Q: What does DFT (r2SCAN) give for Cd2ZnI6 [P21/c]?
A: The shear modulus is 6 GPa and the Young's modulus is 14 GPa.

Q: What does r²SCANh give for BiTiTaO6 [Pna21]?
A: The volume is 12 Å³ per atom.

Task: estimate the r²SCAN+U result for CuZnAsO4 [P31].
Answer: formation energy -1.3 eV per atom

Task: estimate the r²SCAN+rVV10 result for Ca2YS3 [P-3m1].
Answer: density 3.34 g/cm³, energy above competing phases 11 meV/atom, cohesive energy 5.42 eV/atom and states at Fermi level 0.21 per eV per atom

Q: What does r²SCAN+rVV10 give for TeS2O8 [C2]?
A: The shear modulus is 13 GPa and the Young's modulus is 34 GPa.

Q: What does r²SCAN+U give for RbCoMn2O6 [P-31m] (temperature: 300)?
A: The share of the heat-carrying phonons' scattering that is by four-phonon collisions at 300 K by the Boltzmann equation in r2SCAN+U is 10.0 % and the free path beyond which half of the heat is carried at 300 K by the Boltzmann equation in r2SCAN+U is 36.7 nm.

Task: estimate the DFT (r2SCAN) result for the (10-10) surface plane of Y2Sc4O9 [P63cm].
Answer: surface energy 1.3 J/m²

Task: estimate the DFT (r2SCAN) result for Cs2Rb2Se [R-3m].
Answer: density 2.56 g/cm³, cohesive energy 1.79 eV/atom and states at Fermi level 0.408 per eV per atom

Experimentally, V2AlC (P63/mmc) has a resistivity of 25 μΩ cm (300 K).
Task: estimate the phonons alone in r²SCAN, at 300 K result for vanadium aluminum carbide MAX phase [P63/mmc] (spin-orbit: if heavy).
Answer: phonon-limited resistivity at 300 K 18.59 μΩ cm and mean free path of electrons at 300 K in r2SCAN, with any correction for spin-orbit coupling 7.0 nm

Task: estimate the DFT (r2SCAN) result for KNa2AlF6 [R3].
Answer: electronic permittivity 1.88, lowest optical vibration at Γ 56 cm⁻¹, highest vibration at Γ, with the longitudinal shift 670 cm⁻¹ and mean frequency of the polar vibrations 144 cm⁻¹

Q: What does r²SCAN+rVV10 give for KCdInSe3 [Cc]?
A: The shear modulus is 11 GPa and the Young's modulus is 30 GPa.

Task: estimate the DFT (r2SCAN) result for Be3GeAs2Te2 [P-4m2] (temperature: 300).
Answer: lattice thermal conductivity in its best direction at 300 K by the Boltzmann equation in r2SCAN 53.47 W/(m K), mean lattice thermal conductivity with one isotope of each element at 300 K by the Boltzmann equation in r2SCAN 55.41 W/(m K), share of the heat-carrying phonons' scattering that is by four-phonon collisions at 300 K by the Boltzmann equation in r2SCAN 7.5 %, free path beyond which half of the heat is carried at 300 K by the Boltzmann equation in r2SCAN 139.1 nm, lattice thermal conductivity along a at 300 K by the Boltzmann equation in r2SCAN 53.47 W/(m K) and lattice thermal conductivity along b at 300 K by the Boltzmann equation in r2SCAN 53.47 W/(m K)